First-principles data

According to HSE06 hybrid DFT, monoclinic magnesium cobalt manganese oxide MgCo3MnO8 (C2) has a theoretical band gap of 2.47 eV.
At the HSE06 hybrid DFT level, trigonal Mg2Ga2Se2S3 (P-3m1) shows a theoretical band gap of 2.52 eV.
According to HSE06 hybrid DFT, trigonal yttrium actinium gold silicide YAcAu2Si2 (P-3m1) has a theoretical band gap of 0.00 eV.
According to r2SCAN meta-GGA, monoclinic manganese zirconium titanium selenide MnZrTiSe4 (Cm) has a theoretical band gap of 0.00 eV.
At the r2SCAN+rVV10 level, PmPo (Fm-3m) (remark: 4f levels left out) shows a theoretical band gap of 0.00 eV.
At the r2SCAN meta-GGA level, tetragonal Mg-Hf-Co compound MgHf2Co3 (P4/mmm) shows a theoretical band gap of 0.00 eV.
At the HSE06 hybrid DFT level, monoclinic C10H14Cl2N10O (P2/c) shows a theoretical band gap of 4.45 eV.
According to r2SCAN meta-GGA, tetragonal V-Mo-Ru compound V3Mo2Ru (P4/mmm) has a theoretical band gap of 0.00 eV.
According to HSE06 hybrid DFT, triclinic TlPuHF6 (P1) has a theoretical band gap of 3.06 eV.
At the HSE06 hybrid DFT level, trigonal rubidium bismuth nickel bromide RbBiNiBr6 (P312) shows a theoretical band gap of 3.45 eV.
At the r2SCAN meta-GGA level, orthorhombic Ca-Pt-In compound Ca2PtIn (Amm2) shows a theoretical band gap of 0.00 eV.
In the lab, LaTaON2 (alloy, C2/m) shows a band gap of 1.9 eV (optical measurement). At the HSE06 hybrid DFT level, LaTaON2 (Pmc21) shows a theoretical band gap of 2.02 eV.
At the r2SCAN meta-GGA level, monoclinic vanadium rhodium germanide V2RhGe (P21/m) shows a theoretical band gap of 0.00 eV.
According to HSE06 hybrid DFT, monoclinic C8H4N2O2 (P21/c) has a theoretical band gap of 3.96 eV.
At the HSE06 hybrid DFT level, monoclinic potassium sodium cobalt fluoride K2NaCo2F7 (C2) shows a theoretical band gap of 5.10 eV.
At the HSE06 hybrid DFT level, BiHgN (P-1) shows a theoretical band gap of 0.00 eV.
At the HSE06 hybrid DFT level, monoclinic sodium gallium vanadium oxide Na3Ga3VO8 (C2/m) shows a theoretical band gap of 2.97 eV.
According to HSE06 hybrid DFT, monoclinic thallium silver rhodium fluoride TlAg2RhF8 (P2/m) has a theoretical band gap of 1.69 eV.
According to HSE06 hybrid DFT, monoclinic nickel tin fluoride NiSnF4 (C2/c) has a theoretical band gap of 4.90 eV.
At the r2SCAN+rVV10 level, rhombohedral tribarium diantimonide (R-3c) shows a theoretical band gap of 1.25 eV.
At the r2SCAN meta-GGA level, Y3Ru3Zn8 (Immm) shows a theoretical band gap of 0.00 eV.
At the r2SCAN meta-GGA level, tetragonal Ta-Pd-Zn compound TaPd6Zn (P4/mmm) shows a theoretical band gap of 0.00 eV.
In experiments on MgSiO3 (enstatite, Pbca), the band gap is 8.8 eV (300 K, normal-incidence specular reflectance). At the HSE06 hybrid DFT level, bridgmanite (magnesium metasilicate) (Pnma) shows a theoretical band gap of 7.95 eV.
According to HSE06 hybrid DFT, NiTiO3 (P1) has a theoretical band gap of 2.81 eV.
According to HSE06 hybrid DFT, triclinic C32H40N2O4 (P1) has a theoretical band gap of 3.85 eV.
According to HSE06 hybrid DFT, orthorhombic AgInSbSe4 (Imma) has a theoretical band gap of 0.00 eV.
At the HSE06 hybrid DFT level, monoclinic hafnium cobalt arsenide Hf3Co4As4 (Pm) shows a theoretical band gap of 0.00 eV.
According to HSE06 hybrid DFT, orthorhombic rubidium potassium plutonium oxide RbKPuO4 (Cmcm) has a theoretical band gap of 2.52 eV.
According to HSE06 hybrid DFT, orthorhombic FrZnCmS3 (Cmcm) has a theoretical band gap of 3.59 eV.
According to HSE06 hybrid DFT, monoclinic GeSb3Te6 (P21/m) has a theoretical band gap of 0.00 eV.
According to r2SCAN meta-GGA, monoclinic BaSc2Ge3O10 (P21/m) has a theoretical band gap of 4.55 eV.
At the r2SCAN+U level, monoclinic strontium iron ruthenium oxide Sr2FeRuO6 (C2/m) shows a theoretical band gap of 1.16 eV.